Calculated properties

Compound & Symmetry & Case & experimental value & Method & Remark & Calculated band-gap energy [eV] \\
\hline
WSSe & P$\bar{3}$m1, no. 164 & +1.2% biaxial strain in the (0001) plane & WSSe (P3m1): optical gap = 1.84 eV (film, 1 layer, photoluminescence band centre) & GW (G0W0@PBE) & doubtful & 1.88 \\